CsKRuO4 (space group No. 164) by r2SCAN meta-GGA → largest atom-resolved magnetic moment 0.78 μB, saturation magnetisation μ_0M_s 0.00 T, FM stabilisation energy against the most favourable competing order -1 meV per magnetic atom
Li2SrThO4 (space group Pmc21) by r2SCAN meta-GGA → ρ 5.69 g/cm3, energy relative to competing phases 66 meV per atom, cohesive energy of the solid 5.78 eV atom⁻¹
RbBiClF6 (space group No. 6) by r2SCAN meta-GGA → magnetization M 0.00 μB per atom
KAu2Sn2 (space group No. 139) by r2SCAN meta-GGA → calculated band-gap energy 0.00 eV
PbMnO(BO3) (space group No. 62) by r2SCAN meta-GGA → calculated band-gap energy 0.68 eV
lutetium oxysulfide (space group No. 164) by HSE06 hybrid DFT → magnetization M 0.00 μB per atom
ZrIrSn (space group No. 190) by DFT (PBE) → ρ 11.44 g/cm3, energy relative to competing phases -128 meV per atom, cohesive energy of the solid 6.31 eV atom⁻¹, total DOS at the Fermi energy 0.45 per eV per atom
KBeAs (space group No. 187) by HSE06 hybrid DFT → calculated band-gap energy 1.69 eV
triiron tetraselenide (space group No. 111) by r2SCAN meta-GGA → mean atomic volume 24.6 Å³ per atom; vs observed: Fe3Se4 (C2/m): volume 17.70 Å³/atom (diffraction)
NaMnTe2 (space group No. 7) by r2SCAN meta-GGA → mean atomic volume 30.9 Å³ per atom
Mn2CrF6 (space group No. 12) by r2SCAN+U → ρ 3.98 g/cm3, energy relative to competing phases 59 meV per atom
YBiV2O8 (space group No. 82) by r2SCAN+rVV10 → ΔH_f -2.75 eV atom⁻¹
LuRhSn (space group No. 189) by r2SCAN meta-GGA → mean atomic volume 20.0 Å³ per atom
BiAl(BO3)2 (space group No. 148) by r2SCAN meta-GGA → ΔH_f -2.48 eV atom⁻¹
LaTeBr (space group No. 129) by r2SCAN+D4 (remark: the crystal is unstable) → ΔE for Br(s) release 2.47 eV per Br atom
LiMg2MnH6 (space group Fm-3m) by r2SCAN meta-GGA → magnetization M 0.00 μB per atom